{"compound": "LiNaK4B2P4", "space_group": "Cm, No. 8", "system": "P = 3 GPa", "method": "GGA-PBEsol", "V/N [Å³/atom]": 22.6}
{"compound": "mercury telluride", "space_group": "P63/mmc, No. 194", "system": "P = 1 GPa", "method": "GGA-PBEsol", "V/N [Å³/atom]": 32.7, "observed": "HgTe (F-43m) at ambient pressure: volume = 34.01 Å³/atom (diffraction)"}
{"compound": "lithium oxide", "space_group": "Fm-3m, No. 225", "method": "GGA-PBEsol", "V/N [Å³/atom]": 8.0, "observed": "volume = 8.26 Å³/atom (diffraction)"}
{"compound": "stannite copper zinc germanium selenide", "space_group": "I-42m, No. 121", "system": "P = 2 GPa", "method": "PET-OMAD-S (machine-learned potential)", "V/N [Å³/atom]": 20.8, "observed": "Cu2ZnGeSe4 (I-42m) at ambient pressure: volume = 21.73 Å³/atom (diffraction)"}
{"compound": "GaAlTi6N2", "space_group": "Amm2, No. 38", "method": "SevenNet-0 (machine-learned potential)", "V/N [Å³/atom]": 14.1}
{"compound": "Cd4MgHgBe2Te8", "space_group": "Imm2", "method": "HSE", "V/N [Å³/atom]": 31.5}
{"compound": "NbCrN", "space_group": "P4/nmm", "method": "GGA-PBEsol", "V/N [Å³/atom]": 10.9, "observed": "volume = 11.36 Å³/atom (diffraction)"}
{"compound": "Pb3SnSeTe3", "space_group": "R3m", "method": "MACE-MPA-0 (machine-learned potential)", "V/N [Å³/atom]": 33.5}
{"compound": "Be6HgTe7", "space_group": "I-4m2, No. 119", "method": "r²SCAN", "V/N [Å³/atom]": 24.3}
{"compound": "RbCsBr2I4", "space_group": "R-3m, No. 166", "method": "PET-MAD-S 1.6 (machine-learned potential)", "V/N [Å³/atom]": 44.7}
{"compound": "NiAs-type NbS", "space_group": "P63/mmc", "system": "-3% uniaxial strain along [1-100]", "method": "PET-MAD-S 1.6 (machine-learned potential)", "V/N [Å³/atom]": 15.5, "observed": "unstrained NbS (P63/mmc): volume = 15.42 Å³/atom (diffraction)"}
{"compound": "TaHf2Te6", "space_group": "C2/m, No. 12", "method": "r2SCAN+D3(BJ)", "V/N [Å³/atom]": 30.0}
{"compound": "Bi3SbS2Te4", "space_group": "R3m, No. 160", "system": "biaxially strained by -2.4% in the (0001) plane", "method": "r2SCAN+D3(BJ)", "V/N [Å³/atom]": 30.4}
{"compound": "PbCo5", "space_group": "Cmmm, No. 65", "system": "non-spin-polarized", "method": "GGA-PBEsol", "V/N [Å³/atom]": 11.8}
{"compound": "Nb2S9", "space_group": "C2/c", "method": "rev-vdW-DF2", "V/N [Å³/atom]": 22.1}
{"compound": "Ga2Cr5C3", "space_group": "R-3m, No. 166", "system": "P = 12 GPa", "method": "PET-OMat-S (machine-learned potential)", "V/N [Å³/atom]": 10.1}